{"formula": "monoclinic tantalum(IV) telluride", "sg": "C2/m", "case": "ε_biax = -1.5% in the (001) plane", "xc": "DFT-LDA", "calculated band gap E_g [eV]": 0.00, "experiment": "unstrained TaTe2 (C2/m): band gap 0 eV (metallic, no gap)"}
{"formula": "Ta2W3N5", "sg": "P-6m2", "case": "+2.4% (0001) biaxial strain, out-of-plane dimension fixed", "xc": "GGA-PBE", "mean nearest-neighbour (NN) spacing [angstrom]": 2.236, "min. Ta–1NN distance [angstrom]": 2.249, "distance from Ta to its farthest first-shell neighbor [angstrom]": 2.259}
{"formula": "CuTaS3", "sg": "Pnma", "case": "+2% biaxial strain in the (001) plane", "xc": "GGA-PBEsol", "harmonic average of the effective mass of holes over crystal directions [m_0]": 1.282, "strain energy per atom [meV atom⁻¹]": 5.304}
{"formula": "PbPS3", "case": "nanosheet", "xc": "HSE06@PBE", "calculated band gap E_g [eV]": 2.80}
{"formula": "B20 RuGe", "sg": "P213", "xc": "GGA-PBE", "lattice parameter along the a axis [angstrom]": 4.888, "ρ_calc [g cm⁻³]": 9.878, "mean nearest-neighbour (NN) spacing [angstrom]": 2.470, "min. Ru–1NN distance [angstrom]": 2.470, "distance from Ru to its farthest first-shell neighbor [angstrom]": 2.994, "experiment": "a = 4.846 Å (FeSi type, x-ray diffraction)"}
{"formula": "Sr2HfSnO6", "sg": "P4/m", "xc": "GGA-PBE", "heat of formation [eV per atom]": -2.76}
{"formula": "boron nitride (BN)", "sg": "Fmm2", "xc": "GGA-PBE", "remark": "doubtful: it includes the strain energy of another functional's geometry", "heat of formation [eV per atom]": -1.27, "experiment": "BN (c-BN (cubic)): formation enthalpy -266.8 kJ/mol (298 K, fluorine bomb calorimetry)"}
{"formula": "MoZrN2", "sg": "P4/mmm", "xc": "revTPSS", "electronic density of states near the Fermi level (within about 0.2 eV) [states/eV per atom]": 0.619, "average band velocity magnitude at E_F [10⁵ m/s]": 4.853}
{"formula": "Co2NiAgAl4", "sg": "Pmmm", "case": "-1% uniaxial strain along [100]", "xc": "GGA-PBEsol", "electronic density of states near the Fermi level (within about 0.2 eV) [states/eV per atom]": 0.438, "spin polarisation of the electronic states near the Fermi level [%]": 6.14, "largest on-site spin moment [Bohr magnetons]": 0.461, "strain energy per atom [meV atom⁻¹]": 0.526, "uniaxial stress σ (positive in tension) [GPa]": -1.192}
{"formula": "LaPd5", "sg": "P6/mmm", "case": "ε_biax = -1.5% in the (0001) plane", "xc": "SCAN", "electronic density of states near the Fermi level (within about 0.2 eV) [states/eV per atom]": 0.730, "strain energy per atom [meV atom⁻¹]": 6.096, "direction-averaged in-plane stress σ_ip (positive for tension) [GPa]": -3.899}
{"formula": "LaScTa2O8", "sg": "P2", "case": "on the lattice of LaYTa2O8", "xc": "GGA-PBE", "mean nearest-neighbour (NN) spacing [angstrom]": 2.011, "average Sc-site bond length (8 nearest neighbors) [angstrom]": 2.453}
{"formula": "BaSrZrSnO6", "sg": "F-43m", "case": "+2.4% biaxial strain in the (001) plane", "xc": "GGA-PBEsol", "average volume per atom [Å3/atom]": 14.5}
{"formula": "Al3As2Sb", "sg": "C2221", "xc": "GGA-PBE", "electron effective mass [m_0]": 0.11}
{"formula": "In3Ga2Al3N8", "sg": "P3m1", "case": "ε_[11-20] = +1.2%, uniaxial", "xc": "GGA-PBE", "average volume per atom [Å3/atom]": 13.0}
{"formula": "NbSiP", "sg": "P4/nmm", "case": "in the unit cell of NbSiAs", "xc": "GGA-PBEsol", "mean nearest-neighbour (NN) spacing [angstrom]": 2.588, "average P-site bond length (9 nearest neighbors) [angstrom]": 2.813}
{"formula": "CoCuTe3", "sg": "C2/m", "case": "ε_biax = -2% in the (001) plane", "xc": "rev-vdW-DF2", "average volume per atom [Å3/atom]": 21.7}
{"formula": "chalcopyrite zinc germanium diarsenide", "case": "-3% strain along [001], no Poisson relaxation", "xc": "CHGNet 0.3.0 (machine-learned potential)", "minimum optical phonon frequency ω_min at the Γ point (imaginary modes negative) [cm⁻¹]": -51.72}
{"formula": "MgCdInGa3O8", "sg": "R3m", "xc": "PBE0@PBE", "calculated direct gap E_g,dir [eV]": 4.255}
{"formula": "NaGdGa6", "sg": "P4/mmm", "case": "-4.5% (110) biaxial strain, out-of-plane dimension fixed", "xc": "GGA-PBE", "net magnetic moment μ [Bohr magnetons per atom]": 0.87}
{"formula": "RhCo", "sg": "R-3m", "case": "ε_[11-20] = +2%, uniaxial", "xc": "GGA-PBE", "net magnetic moment μ [Bohr magnetons per atom]": 1.18}
{"formula": "In6Se7", "sg": "P21/m", "xc": "GGA-PBE", "average volume per atom [Å3/atom]": 27.2, "experiment": "In6Se7 (P21): volume 25.55 Å³/atom (diffraction)"}
{"formula": "WSTe", "sg": "R3m", "case": "+1% biaxial strain in the (0001) plane", "xc": "PBE+D3(BJ)", "minimum optical phonon frequency ω_min at the Γ point (imaginary modes negative) [cm⁻¹]": 152.7, "mean electronic dielectric constant ε_∞": 15.07, "long-wavelength refractive index n_∞ averaged over polarisation directions": 3.882}
{"formula": "Al4P2AsSb", "sg": "Cm", "xc": "GFN1-xTB (tight binding)", "VRH shear modulus G [GPa]": 27.98, "Hill Young's modulus E_H [GPa]": 74.05}
{"formula": "Sc2AlN3", "sg": "P-3m1", "case": "+2.4% strain along [0001], no Poisson relaxation", "xc": "GGA-PBE", "calculated band gap E_g [eV]": 0.50}